Cu4TiSe4 (P-43m): theory against experiment

### Direct gap
| source | value | notes |
|---|---|---|
| lab | 1.35 eV | smallest direct gap, cubic, Cu-disordered, powder, UV-Vis spectrophotometry |
| HSEsol | 2.29 eV | calculated |
| HSE06+D3 | 2.33 eV | calculated |
| hybrid DFT (HSE06) | 2.28 eV | calculated |
| DFT (r2SCAN) | 1.54 eV | calculated |
| DFT (PBE) | 1.33 eV | calculated |